Calculated properties

| crystal | space group | system | expt. | method | remark | result |
|---|---|---|---|---|---|---|
| ordered Si₀.₂₅Ge₀.₇₅C | P4̄3m | - | - | PBE0@PBE | - | calculated minimum direct energy gap 3.134 eV |
| Cd₃Mg₃SSe₅ | P3m1 | - | - | SevenNet-l3i5+D3(BJ) (machine-learned potential) | - | G_H 14.32 GPa; VRH-averaged elastic modulus E 39.24 GPa; C11 70.97 GPa; C12 43.57 GPa; C13 36.75 GPa; C33 76.33 GPa |
| CoCl₂ | - | two-dimensional (2D) nanosheet, uniaxially strained by -0.75% along a shortest lattice vector | - | SevenNet-0 (machine-learned potential) | without LO-TO splitting | highest phonon wavenumber at q = 0 (without LO–TO splitting) 225 1/cm |
| LaPdSb₂ | P4/nmm | - | - | PET-OMat-S (machine-learned potential) | - | volume 26.0 Å³/atom |
| TiO₂ | P3₂21 | (0001) biaxial strain, ε = +0.8% | unstrained TiO2 (P42/mnm): volume 10.38 Å³/atom (diffraction) | PBEsol | - | volume 19.8 Å³/atom |
| Fe6CoNi | P4/mmm | on the lattice of Fe6PtNi | - | WC | - | near-Fermi-level density of states (DOS, window half-width ≈ 0.2 eV) 0.872 states/eV per atom; spin polarization P close to the Fermi level -46.55 %; highest spin moment of any atom 2.661 Bohr magnetons |
| FeSbO4 | Cmmm | +2.4% uniaxial strain along [010] | - | MACE-MPA-0 (machine-learned potential) | - | highest Γ-point phonon frequency of the simulation cell 639.4 1/cm; strain-induced change in total energy 3.985 meV/atom; uniaxial stress σ (positive in tension) 4.473 GPa |
| H₂TaSbS₆ | R3 | - | - | PBE+D3(BJ) | - | calculated density 4.712 g/cm^3; ⟨d_NN⟩ 2.007 Å; a-axis length 5.903 Å; unit cell dimension c 17.42 Å; mean distance d_avg of the 6 nearest atoms from the Sb site 2.553 Å |
| MoN | P6₃/mmc | (0001) biaxial strain, ε = +1.5% | unstrained MoN (P63mc): volume 10.01 Å³/atom (diffraction) | PET-OMat-S (machine-learned potential) | - | volume 10.3 Å³/atom |
| Hf₂Mo₃C₅ | R3̄m | - | - | PET-MAD-S 1.6 (machine-learned potential) | - | formation energy -0.43 eV/atom |
| ordered GaTe₀.₂₅Se₀.₂₅S₀.₅ | P3m1 | biaxially strained by -3% in the (0001) plane, cell otherwise fixed | - | r²SCAN+D3(BJ) | - | calculated minimum direct energy gap 0.772 eV |
| Bi₄Te₂Se | R3̄m | uniaxial strain ε = -0.8% along [11̄00] | - | GFN1-xTB (tight binding) | - | strain-induced change in total energy 0.162 meV/atom; uniaxial stress σ (positive in tension) -0.250 GPa |